[r2SCAN] CaPd2Zn3 (No. 191): bandwidth of hyperbolic dispersion = 0.00 eV, chroma C* = 19, CIELAB lightness = 87, CIELAB a* = -2, b* value = 19, smallest eigenvalue of the plasma frequency tensor = 5.17 eV
[HSE06] BiInSe2S (R3m): calculated smallest valence-to-conduction band separation at the same k-point = 1.72 eV
[r2SCAN] BaGeN2 (No. 64): calculated smallest valence-to-conduction band separation at the same k-point = 2.70 eV
[r²SCAN+D4] HgP2 (No. 164): enthalpy of formation = 0.04 eV atom⁻¹
[r²SCAN+rVV10] γ-stannous fluoride (No. 92): mean atomic volume = 17.4 Å3/atom; vs experimental value: SnF2 (P212121): volume 18.11 Å³/atom (diffraction)
[r²SCAN+rVV10] Pb3(CN2)S2 (Cmc21): mean atomic volume = 21.3 Å3/atom
[a learned potential, quasi-harmonic to first order, on a structure that the potential relaxed and DFT didn't] PrNi2As2 (No. 139): αL (directional avg., 300 K, ML potential) = 13.0 ppm/°C, MLIP-predicted mean CLTE, 300 K to 1000 K = 13.5 ppm/°C, thermodynamic Grüneisen parameter at 300 K computed with a machine-learned interatomic potential = 2.06, (∂P/∂T)_V at 300 K from a machine-learned interatomic potential = 4.92 MPa/K, MLIP-predicted coefficient of thermal expansion αa at 300 K = 16.6 ppm/°C, linear thermal expansion coefficient along the b axis at 300 K from a machine-learned potential = 16.6 ppm/°C
[rev-vdW-DF2] MgMoTe2Cl2 (No. 156): ρ = 5.07 g/cm3, E_hull (compound itself excluded from the hull) = 16 meV/atom
[HSE06] cadmium silicon arsenide (CdSiAs2) (No. 115): calculated smallest valence-to-conduction band separation at the same k-point = 0.31 eV; vs experimental value: CdSiAs2 (chalcopyrite, I-42d): band gap 1.6 eV (298 K)
[r²SCAN+D4] Sc3AsO6 (No. 147): mean atomic volume = 13.0 Å3/atom
[PBEsol] Li2PtZn (F-43m): electrical resistivity due to phonon scattering at 300 K along the least resistive direction = 8.32 micro-ohm cm, ratio of the resistivity along the least conductive direction to that along the most conductive = 1.00, phonon contribution to the electrical resistivity at 77 K (Ziman formula) = 1.42 micro-ohm cm, phonon-limited TCR at 300 K = 0.37 % per K, τ_Drude(300 K) = 13.8 fs, unscreened plasma energy ħω_p calculated with the PBEsol functional = 6.52 eV
[r2SCAN] Y2Rh3Ge (R-3m): enthalpy of formation = -0.93 eV atom⁻¹
[r2SCAN] sodium bismuth titanate (NaBiTi2O6) (No. 1): high-frequency dielectric constant ε∞ = 5.83, minimum optical vibrational frequency = 46 cm⁻¹, maximum phonon frequency ω_max at Γ (with NAC) = 891 cm⁻¹, largest principal value of Z*(Ti) = 8.29 e, largest principal refractive index = 2.47
[r²SCAN, with a core hole] Hg2O2·H2O (No. 4), element: O: mean O 1s BE (with core hole) = 529.39 eV, maximum O 1s BE difference between sites = 2.22 eV
[r²SCAN+rVV10] Pd5TlSe (No. 123): mean atomic volume = 16.6 Å3/atom
[PBE] MgGaSbSe (No. 31): magnetic moment per atom = 0.00 μB per atom
[at 1064 nm, r²SCAN carried to HSE06's gap by Miller's rule] calcium silicon nitride (CaSiN2) (No. 122), wavelength: 1064: largest phase-matchable effective SHG coefficient at 1064 nm = 0.00 pm/V, d_eff²/n³ for phase-matched SHG at 1064 nm = 0.00 pm²/V², d_powder(1064 nm) = 3.78 pm/V, largest nonlinear optical coefficient d at 1064 nm with all waves polarised in the same direction = 5.16 pm/V
[r2SCAN] LiSrH2Br (No. 99): mean atomic volume = 19.4 Å3/atom
[r2SCAN] rock-salt magnesium sulfide: high-frequency dielectric constant ε∞ = 4.90, frequency of the softest optical mode at the Brillouin-zone center = 237 cm⁻¹, maximum phonon frequency ω_max at Γ (with NAC) = 407 cm⁻¹; vs experimental value: electronic permittivity 5.11 (rock-salt)
[r2SCAN] Cu2ZnSiSe4 (Pc): high-frequency dielectric constant ε∞ = 8.05
[r2SCAN] RaAuH2 (No. 127): calculated energy gap = 0.00 eV
[r²SCAN+rVV10] LiInHPO3 (C2): mean atomic volume = 13.9 Å3/atom
[HSE06] Li5ZrTaO7 (No. 12): enthalpy of formation = -2.69 eV atom⁻¹
[r²SCAN, of the electrons alone, at long wavelengths] sodium tetrafluorobromate (NaBrF4) (No. 140): n = 1.564, optical birefringence = 0.112
[at 0 K, r²SCAN] LiMgH3 (R3c): maximum clamped Pockels coefficient r^S = 2.30 pm/V, constant-strain EO figure of merit n³r in the most favorable direction = 15.7 pm/V, maximum clamped n³r/ε (ε along the applied field) = 1.31 pm/V
[r²SCAN+rVV10] Cs2Ni3Se4 (No. 69): magnetic moment per atom = 0.00 μB per atom
[r2SCAN] Ti2NH (P-421m): mean atomic volume = 9.4 Å3/atom
[PBEsol] Na3TmHg2Pb2 (No. 123): ρ = 8.51 g/cm3, N(EF) = 0.55 per eV per atom
[r2SCAN] Ta2W2Al11 (No. 12), wavelength: 633, thickness: 10: chroma C* = 1, integrated solar absorptance A_sol of an optically flat surface = 50 %, T_vis (daylight, 10 nm thick film) = 17 %, bandwidth of hyperbolic dispersion = 0.00 eV, variation of reflectance R with polarisation at 633 nm = 12 points
[r2SCAN] Ra3Ho4O9 (No. 155) (remark: 4f levels left out): calculated energy gap = 3.56 eV
[PBEsol] LaCu2Ge2 (No. 139): electrical resistivity due to phonon scattering at 300 K along the least resistive direction = 11.89 micro-ohm cm, ratio of the resistivity along the least conductive direction to that along the most conductive = 1.28, 300 K nanowire resistivity for a square cross section 8 nm on a side = 24.8 micro-ohm cm
[r2SCAN] Cu2SbAsS4 (P21/m): calculated energy gap = 0.31 eV